DFT results

With r²SCAN, we obtain for SnSi4Ge11 (Pm) (+1% biaxial strain in the (010) plane) an a of 6.987 angstrom, a cell parameter along the b axis of 3.986 angstrom, a unit cell dimension c of 13.27 angstrom, a density of 4.628 g/cc, a mean nearest-neighbour (NN) spacing of 2.432 angstrom and a shortest Si–neighbor distance in the first coordination shell of 2.338 angstrom. With GGA-PBE, we obtain for Fe4Co3 (R3) (at 5 GPa) an a of 6.643 angstrom, a unit cell dimension c of 6.130 angstrom, a density of 8.510 g/cc, a mean nearest-neighbour (NN) spacing of 2.473 angstrom, a shortest Fe–neighbor distance in the first coordination shell of 2.473 angstrom and a maximum distance from Fe to its first-shell neighbors of 2.551 angstrom. Calculations on MgCdZn2O4 (Amm2) with GGA-PBE yield an a of 3.355 angstrom, a cell parameter along the b axis of 7.994 angstrom, a unit cell dimension c of 8.369 angstrom, a density of 4.905 g/cc, a mean nearest-neighbour (NN) spacing of 2.015 angstrom and a shortest Zn–neighbor distance in the first coordination shell of 1.994 angstrom. With GGA-PBEsol, we obtain for Ba3TaTi2O9 (Cmmm) (under uniaxial strain of +1% in the [001] direction) an a of 5.658 angstrom, a cell parameter along the b axis of 16.97 angstrom, a unit cell dimension c of 4.051 angstrom, a density of 7.108 g/cc, a mean nearest-neighbour (NN) spacing of 2.151 angstrom and a shortest Ti–neighbor distance in the first coordination shell of 1.974 angstrom. Calculations on manganese mononitride (MnN) (I4/mmm) with GGA-PBEsol yield an a of 2.903 angstrom, a unit cell dimension c of 4.048 angstrom, a density of 6.711 g/cc and a mean nearest-neighbour (NN) spacing of 2.024 angstrom. Measurements on it find a = 2.994, c = 4.175 Å (synchrotron powder X-ray diffraction). With GGA-PBE, we obtain for AgCu5Sb2 (Amm2) (ε_biax = +1% in the (001) plane) an a of 4.249 angstrom, a cell parameter along the b axis of 5.775 angstrom, a unit cell dimension c of 10.62 angstrom, a density of 8.525 g/cc, a mean nearest-neighbour (NN) spacing of 2.623 angstrom and a shortest Sb–neighbor distance in the first coordination shell of 2.742 angstrom. With GGA-PBE, we obtain for CaTi2O5 (Pmmn) (external pressure of 5 GPa) an a of 3.632 angstrom, a cell parameter along the b axis of 11.49 angstrom, a unit cell dimension c of 4.722 angstrom, a density of 3.635 g/cc, a mean nearest-neighbour (NN) spacing of 1.884 angstrom and a shortest Ti–neighbor distance in the first coordination shell of 1.721 angstrom. With GGA-PBE, we obtain for HgZnC2O6 (R-3) an a of 4.903 angstrom, a unit cell dimension c of 16.25 angstrom, a density of 5.685 g/cc and a mean nearest-neighbour (NN) spacing of 1.495 angstrom. Calculations on NbWMo2 (Pm) (ε_biax = -1% in the (001) plane) with GGA-PBEsol yield an a of 5.422 angstrom, a cell parameter along the b axis of 4.436 angstrom, a unit cell dimension c of 5.546 angstrom, a density of 12.36 g/cc, a mean nearest-neighbour (NN) spacing of 2.703 angstrom and a shortest Mo–neighbor distance in the first coordination shell of 2.699 angstrom. Calculations on Ta2Nb4AsP5 (Imm2) (-1.5% biaxial strain in the (001) plane) with GGA-PBEsol yield an a of 3.277 angstrom, a cell parameter along the b axis of 3.292 angstrom, a unit cell dimension c of 34.61 angstrom, a density of 8.570 g/cc, a mean nearest-neighbour (NN) spacing of 2.511 angstrom and a shortest Nb–neighbor distance in the first coordination shell of 2.502 angstrom. Calculations on TiCrN2 (P-3m1) (ε_biax = -0.5% in the (0001) plane) with GGA-PBEsol yield an a of 2.940 angstrom, a unit cell dimension c of 14.15 angstrom, a density of 6.013 g/cc, a mean nearest-neighbour (NN) spacing of 2.054 angstrom, a shortest Ti–neighbor distance in the first coordination shell of 2.079 angstrom and a maximum distance from Ti to its first-shell neighbors of 2.096 angstrom. Calculations on GaAlNSb (R3m) with PBE+D3(BJ) yield an a of 3.138 angstrom, a unit cell dimension c of 25.08 angstrom, a density of 5.414 g/cc, a mean nearest-neighbour (NN) spacing of 2.115 angstrom, a shortest Sb–neighbor distance in the first coordination shell of 2.718 angstrom and a maximum distance from Sb to its first-shell neighbors of 2.718 angstrom. Calculations on a sheet of PbO with GGA-PBE yield an a of 4.048 angstrom, a mean nearest-neighbour (NN) spacing of 2.352 angstrom and a thickness t measured between outermost atomic centres of 2.396 angstrom. With r²SCAN, we obtain for GaAlAs2 (Pmn21) an a of 4.013 angstrom, a cell parameter along the b axis of 8.028 angstrom, a unit cell dimension c of 5.667 angstrom, a density of 4.485 g/cc and a mean nearest-neighbour (NN) spacing of 2.454 angstrom. Calculations on Ni3Al5 (P4/mmm) (+2% biaxial strain in the (001) plane) with GGA-PBEsol yield an a of 3.915 angstrom, a unit cell dimension c of 6.679 angstrom, a density of 5.044 g/cc, a mean nearest-neighbour (NN) spacing of 2.526 angstrom, a shortest Al–neighbor distance in the first coordination shell of 2.475 angstrom and a maximum distance from Al to its first-shell neighbors of 2.768 angstrom. With GGA-PBEsol, we obtain for Cu6SnSi (Pmm2) (-1.2% uniaxial strain along [010]) an a of 4.149 angstrom, a cell parameter along the b axis of 5.406 angstrom, a unit cell dimension c of 4.532 angstrom, a density of 8.626 g/cc, a mean nearest-neighbour (NN) spacing of 2.525 angstrom and a shortest Cu–neighbor distance in the first coordination shell of 2.479 angstrom. With GGA-PBE, we obtain for HfTiC2 (R-3m) an a of 3.188 angstrom, a unit cell dimension c of 15.54 angstrom, a density of 9.123 g/cc and a mean nearest-neighbour (NN) spacing of 2.232 angstrom. Calculations on AgInMn2O6 (C2/c) with PBE+U yield an a of 11.98 angstrom, a cell parameter along the b axis of 6.759 angstrom, a unit cell dimension c of 6.431 angstrom and a cell angle beta (conventional cell) of 105.4 degrees. Calculations on NbMo3N4 (P2/m) (under uniaxial strain of -0.5% in the [001] direction) with r²SCAN yield an a of 4.968 angstrom, a cell parameter along the b axis of 2.884 angstrom, a unit cell dimension c of 5.682 angstrom, a density of 8.909 g/cc, a mean nearest-neighbour (NN) spacing of 2.178 angstrom and a shortest N–neighbor distance in the first coordination shell of 2.170 angstrom. Calculations on sinoite (disilicon dinitride oxide) (ε_biax = -2% in the (001) plane) with GGA-PBEsol yield an a of 8.752 angstrom, a cell parameter along the b axis of 5.411 angstrom, a unit cell dimension c of 4.886 angstrom, a density of 2.876 g/cc, a mean nearest-neighbour (NN) spacing of 1.664 angstrom and a shortest O–neighbor distance in the first coordination shell of 1.626 angstrom. In the lab, Si2N2O (Cmc21) shows a = 8.843, b = 5.473, c = 4.835 Å (on the paper's own axes). In the lab, unstrained Si2N2O (sinoite, Cmc21) shows a density of 2.84 g/cm³ (calculated density). With GGA-PBEsol, we obtain for GaAlAsSb (Pmm2) (under uniaxial strain of -2.25% in the [100] direction) an a of 4.185 angstrom, a cell parameter along the b axis of 4.090 angstrom, a unit cell dimension c of 5.958 angstrom, a density of 4.777 g/cc, a mean nearest-neighbour (NN) spacing of 2.512 angstrom and a shortest Sb–neighbor distance in the first coordination shell of 2.599 angstrom. With GGA-PBEsol, we obtain for Ag5Cl3Br2 (Immm) an a of 3.926 angstrom, a cell parameter along the b axis of 5.560 angstrom, a unit cell dimension c of 19.53 angstrom, a density of 6.276 g/cc and a mean nearest-neighbour (NN) spacing of 2.733 angstrom. With GGA-PBEsol, we obtain for MgZnO2 (P3m1) an a of 3.265 angstrom, a unit cell dimension c of 15.42 angstrom, a density of 4.259 g/cc and a mean nearest-neighbour (NN) spacing of 1.973 angstrom. Calculations on PbZn4Se5 (I4/mmm) with GGA-PBEsol yield an a of 3.914 angstrom, a unit cell dimension c of 26.91 angstrom, a density of 6.958 g/cc, a mean nearest-neighbour (NN) spacing of 2.592 angstrom, a shortest Se–neighbor distance in the first coordination shell of 2.542 angstrom and a maximum distance from Se to its first-shell neighbors of 2.912 angstrom. With GGA-PBE, we obtain for CsSnClI2 (Pmmm) (-1% uniaxial strain along [010]) an a of 4.662 angstrom, a cell parameter along the b axis of 5.479 angstrom, a unit cell dimension c of 8.544 angstrom, a density of 4.115 g/cc, a mean nearest-neighbour (NN) spacing of 3.221 angstrom and a shortest Cl–neighbor distance in the first coordination shell of 2.740 angstrom. With GGA-PBE, we obtain for LuSc3Ga2Al2O12 (R3) (under uniaxial strain of +1.2% in the [0001] direction) an a of 5.190 angstrom, a unit cell dimension c of 27.68 angstrom, a density of 5.364 g/cc, a mean nearest-neighbour (NN) spacing of 1.961 angstrom, a shortest Al–neighbor distance in the first coordination shell of 1.876 angstrom and a maximum distance from Al to its first-shell neighbors of 2.024 angstrom. With GGA-PBE, we obtain for TaNbMo2P4 (Imm2) an a of 3.279 angstrom, a cell parameter along the b axis of 13.07 angstrom, a unit cell dimension c of 5.680 angstrom, a density of 8.041 g/cc, a mean nearest-neighbour (NN) spacing of 2.485 angstrom and a shortest Mo–neighbor distance in the first coordination shell of 2.470 angstrom. Calculations on Ba2TiSnO6 (P4/mmm) (-1.5% biaxial strain in the (110) plane) with GGA-PBEsol yield an a of 4.056 angstrom, a unit cell dimension c of 7.976 angstrom, a density of 6.800 g/cc, a mean nearest-neighbour (NN) spacing of 2.151 angstrom, a shortest Ti–neighbor distance in the first coordination shell of 1.921 angstrom and a maximum distance from Ti to its first-shell neighbors of 2.028 angstrom. Calculations on SRO327 (Sr3Ru2O7) (I4/mmm) (under uniaxial strain of -1.5% in the [110] direction) with GGA-PBEsol yield an a of 3.852 angstrom, a unit cell dimension c of 20.67 angstrom, a density of 6.248 g/cc, a mean nearest-neighbour (NN) spacing of 2.101 angstrom, a shortest O–neighbor distance in the first coordination shell of 1.926 angstrom and a maximum distance from O to its first-shell neighbors of 2.040 angstrom. In experiments on unstrained Sr3Ru2O7 (I4/mmm), a = 3.887, c = 20.732 Å (295 K, powder X-ray diffraction). Calculations on Fe5Ni (Cmmm) (under uniaxial strain of +0.5% in the [100] direction) with GGA-PBEsol yield an a of 2.827 angstrom, a cell parameter along the b axis of 3.913 angstrom, a unit cell dimension c of 11.76 angstrom, a density of 8.626 g/cc, a mean nearest-neighbour (NN) spacing of 2.410 angstrom and a shortest Ni–neighbor distance in the first coordination shell of 2.407 angstrom. With GGA-PBE, we obtain for Fe3Ni2 (C2/m) (-1.5% uniaxial strain along [001]) an a of 11.74 angstrom, a cell parameter along the b axis of 4.027 angstrom, a unit cell dimension c of 2.430 angstrom, a density of 8.318 g/cc, a mean nearest-neighbour (NN) spacing of 2.430 angstrom and a shortest Fe–neighbor distance in the first coordination shell of 2.430 angstrom. Calculations on a two-dimensional crystal of NbMoS4 with GGA-PBE yield an a of 3.280 angstrom, a cell parameter along the b axis of 5.686 angstrom, a mean nearest-neighbour (NN) spacing of 2.432 angstrom and a thickness t measured between outermost atomic centres of 3.127 angstrom.